Experimentally, unstrained AuIn2 (Fm-3m) has a band gap of 0 eV (a metal, no gap). Within OFR2, AuIn2 (Pnma) (-3% biaxial strain in the (001) plane, other dimensions held) is found to have a computed band gap of 0.00 eV.
CaCu$_{6}$Ga$_{2}$ (P4/mmm) was studied in GGA-PBEsol, where its computed band gap equals 0.00 eV.
IrNiCuAl2 (P3m1) (at 3 GPa) was studied in DFT-LDA, where its computed band gap equals 0.00 eV.
LiScInAl (Pmmm) was studied in SCAN+rVV10, where its computed band gap equals 0.00 eV.
Within HSE, B2 CoGa (Pm$\bar{3}$m) is found to have a computed band gap of 0.00 eV.
As measured, S (Fddd) has a band gap of 2.65 eV (direct). S (C2/c) was studied in GLLB-SC, where its computed band gap equals 3.54 eV.
C4H11NO2S (Pmn21) (+1.12% shear strain between [100] and [001]) was studied in optB88-vdW, where its computed band gap equals 6.37 eV.
La$_{2}$AsSb (Imma) was studied in GGA-PBEsol, where its computed band gap equals 0.00 eV.